When Ge4STe3 (#160) (-0.5% biaxial strain in the (0001) plane) is calculated with OFR2, the computed Eg (direct) is 0.248 eV. We ran PBEsol on Cd6S5Te (#146) and found that its me* is 0.10 m_e. When Ba2Zn7Sn (#115) is calculated with r²SCAN, the ρ is 6.214 g/cm³, the mean nearest-neighbour distance is 2.821 Å, the a-axis length is 4.572 Å, the c is 10.88 Å and the mean Sn-site bond distance (CN = 4) is 2.749 Å. We ran PBEsol on Al3CoNi (#156) and found that its atomic volume is 13.4 Å³/atom. When LiCrS2 (C2/m) is calculated with PBEsol, the maximum site-projected spin moment is 2.525 μB. Measurements on LiCrS2 (P-3m1) find an ordered moment of 2.26 μB (powder, for Cr, neutron diffraction). When AgCuCl6 (#149) is calculated with PBEsol+DMFT, the largest long-lived d-shell local moment in the paramagnetic state is 0.000 μB and the max. d-shell μ_inst is 0.292 μB. We ran DD-RSH-CAM on B3 BeS and found that its computed energy band gap is 4.58 eV. When BeS (F-43m) is measured, the band gap is 5.5 eV. When Li2MnCl4 (I-4) (spins parallel) is calculated with PBEsol+SOC, the maximum site-projected spin moment is 4.335 μB and the maximum on-site orbital magnetic moment (absolute value) is 0.004 μB. When MoPt2-type VPt2 (Immm) is calculated with HSE06, the atomic volume is 14.2 Å³/atom. Experiment gives it a volume of 14.39 Å³/atom (diffraction). We ran HSE06 on Ag4SnSiS6 (Cm) (+3% shear strain between [100] and [010]) and found that its computed energy band gap is 0.95 eV. When IrRh3Al12 (#44) (+1.8% shear strain between [100] and [001]) is calculated with BEEF-vdW, the electronic density of states near the Fermi level (within about 0.4 eV) is 0.225 states/eV per atom, the E_strained − E_unstrained is 0.418 meV atom⁻¹ and the stress in shear is 0.523 GPa. When NaAg2TlSe2 (#164) is calculated with HSE06, the me* is 0.09 m_e. We ran PET-OMat-S (machine-learned potential) on Ag2Al5 (C2/m) and found that its bulk modulus is 79 GPa. We ran LDA on Hf2TiSe4Te2 (#8) and found that its electronic density of states near the Fermi level (within about 0.2 eV) is 0.266 states/eV per atom. When K2CdTiO4 (#82) is calculated with MACE-MPA-0+D3(BJ) (machine-learned potential), the atomic volume is 17.9 Å³/atom. When Pt3CuAl3 (#160) is calculated with OFR2, the electronic density of states near the Fermi level (within about 0.2 eV) is 0.443 states/eV per atom. When HfTi2PdNi3As4 (#6) is calculated with HSE06, the computed energy band gap is 0.00 eV. When SrCo2SiGe (#107) is calculated with LDA (remark: doubtful: it includes the strain energy of another functional's geometry), the formation energy per atom is -0.59 eV per atom. When MoCr3Al2C2 (#156) is calculated with HSE06, the formation energy per atom is 0.21 eV per atom. We ran PBEsol on Fe5Co2Ni (#139) (+2% biaxial strain in the (001) plane, other dimensions held) and found that its electronic density of states near the Fermi level (within about 0.2 eV) is 0.874 states/eV per atom, its spin polarization near the Fermi level is -63.34 %, its maximum site-projected spin moment is 2.695 μB, its E_strained − E_unstrained is 11.73 meV atom⁻¹ and its average in-plane normal stress (+ tensile, − compressive) is 8.531 GPa. When Ti2Pt3S3Se7 (#156) is calculated with r²SCAN+D3(BJ), the ρ is 7.041 g/cm³, the mean nearest-neighbour distance is 2.482 Å, the a-axis length is 3.608 Å, the c is 27.82 Å and the mean Ti-site bond distance (CN = 6) is 2.539 Å. When CuCN2 (#194) is calculated with PET-OMat-S (machine-learned potential), the elastic stiffness coefficient c11 is 61.60 GPa, the elastic stiffness coefficient c12 is 134.0 GPa, the elastic stiffness coefficient c13 is 80.95 GPa, the elastic stiffness coefficient c33 is 336.8 GPa and the elastic stiffness coefficient c44 is 12.17 GPa. We ran HSE06 on Pt3NiGe4 (#6) and found that its computed energy band gap is 0.00 eV. We ran rVV10 on C3H5NS2 (#2) (at 3 GPa) and found that its me* is 2.26 m_e.